Calculated properties

| Compound | Space group | Case | lab value | Method | Remark | Result |
|---|---|---|---|---|---|---|
| SnGeS2 | Pmn2_1 | at 2 GPa | - | PBEsol0 | - | calculated Eg 1.89 eV |
| SnGeSi2O8 | Imm2 | +1% uniaxial strain along [010] | - | rSCAN | - | CBM effective mass 0.32 m₀ |
| RbAu | Pm-3m | - | - | LDA | without LO-TO splitting | highest phonon wavenumber at q = 0 (without LO–TO splitting) 85 cm-1 |
| Nd2CuO4 | I4/mmm | +1.5% biaxial strain in the (001) plane, other dimensions held | Nd2CuO4 (I4/mmm): ordered moment 1.3 μB (for Nd, roughly, at 0.4 K, by neutron scattering, on a single crystal) | r2SCAN | - | DOS within ~0.2 eV of EF 1.248 states/eV per atom; spin polarization ratio near the Fermi energy 93.21 %; maximum spin magnetic moment on a single atom 2.837 μB; ΔE vs. the undeformed cell 7.869 meV/atom; average in-plane stress (tensile positive) 6.147 GPa |